Calculated properties

DFT-HSE06 gives CsThS2F(100) (#11) (7.9 Å film) a theoretical band-gap energy of 4.03 eV. HISS predicts that Se substituting for F in K3H2F (Immm) (1 in 5) has a theoretical widest gap in the density of states around E_F of 3.438 eV, a theoretical gap between the highest occupied and lowest unoccupied levels of 1.736 eV, a net spin magnetic moment per cell of 1 μ_B and a largest local magnetic moment (spin contribution) of 0.754 μ_B. HLE17 predicts that a two-dimensional crystal of Hf2ZrTiSe8 (#12) (3 layers) has an ionization energy of 7.03 eV. SCAN+rVV10 predicts that Ti2TaVN2 (#99) has a DOS near E_F (about ±0.4 eV) of 0.486 states/eV per atom. r2SCAN+D3(BJ) gives La4Ir2Rh (C2/m) an enthalpy of formation of -0.71 eV atom⁻¹. DFT-HSE06 gives the (010) surface of Ca2Mn2P2N (C2/m) (3.7 Å film) a theoretical band-gap energy of 0.00 eV. DFT-PBEsol gives Zr substituting for Fe (site 2 of 2) in FeSi2 (Cmce) (1 in 16) (remark: doubtful: two programs disagree under PBEsol) a ΔE_sub of 3.38 eV. DFT-PBEsol predicts that an I_{Te} center in Na3TeF (#221) (1 in 8) (remark: doubtful) has a R(589 nm) of 14.13 %, a n(589 nm) of 2.155, an optical constant k at λ = 589 nm of 0.290, a n(193 nm) of 1.438 and an optical constant k at λ = 193 nm of 1.974. DFT-PBEsol gives Sc4FeTe (#15) a softest optical mode frequency at q = 0 (negative if unstable) of 58.50 cm-1. MACE-MPA-0+D3(BJ) (machine-learned potential) gives orthorhombic YAlO3 a cell volume per atom of 10.3 Å³ per atom. Experiment gives YAlO3 (P63/mmc) a volume of 12.34 Å³/atom (diffraction). SG4 gives LaScNi2Ga2(11-20) (#164) (8.5 Å film) a work function of 3.56 eV. HSE12 predicts that the (001) surface of SrY2F8 (C2) (15.4 Å film) has an ionization energy of 9.94 eV. PET-OMat-S (machine-learned potential) gives Ti4CuGaN2 (P-6m2) a Voigt–Reuss–Hill shear modulus of 81.75 GPa, a Young's modulus E in the Hill approximation of 206.8 GPa, a C11 of 270.1 GPa, a C12 of 82.48 GPa, a C13 of 91.73 GPa and a C33 of 247.0 GPa. TM gives an Al_{La}⁰ center in LaY2AlC (#123) (40-atom cell) a DOS near E_F (about ±0.4 eV) of 0.551 states/eV per atom. DFT (LDA) predicts that YAu4(110) (#12) (10.6 Å film) has a DOS near E_F (about ±0.2 eV) of 0.360 states/eV per atom. DFT-HSE06 gives MgAu2ZnAl(11-20) (#156) (8.9 Å film) (remark: doubtful: it includes the strain energy of another functional's geometry) an E_surf of 0.94 J m⁻². DFT-r2SCAN predicts that the (110) surface of MnP-type PdGe (Pnma) (6.1 Å film) has a work function of 4.61 eV. MACE-MPA-0 (machine-learned potential) predicts that DyWB4(010) (#55) (11.6 Å film) has an E_surf of 2.33 J m⁻². r2SCAN-L gives the (010) surface of HfO2 (Pmn21) (10.2 Å film) (remark: doubtful: it includes the strain energy of another functional's geometry) an E_surf of 1.01 J m⁻². PET-OMat-S (machine-learned potential) predicts that Ni8SnAs2 (#2) has a bulk modulus B of 164 GPa. MS1 predicts that a Br_{S} center (site 6 of 10) in ZrTi2Sn2S10 (#156) (1 in 30) (remark: doubtful: the moment doesn't fit the electron count, so bands are partly filled on this k-mesh) has a net spin magnetic moment per cell of 0.561 μ_B and a largest local magnetic moment (spin contribution) of 0.044 μ_B. SG4 gives a Pd_{Ir} center in A15 Mo3Ir (1 in 8) a DOS near E_F (about ±0.4 eV) of 1.064 states/eV per atom. DFT-HSE06 gives TaW5Mo(100) (#42) (7.9 Å film) a theoretical band-gap energy of 0.00 eV. HSE12 predicts that hexagonal close-packed Sn(0001) (5.3 Å film) has a theoretical band-gap energy of 0.00 eV. Experiment gives bulk Sn (α) a band gap of 0.0 eV (300 K, direct).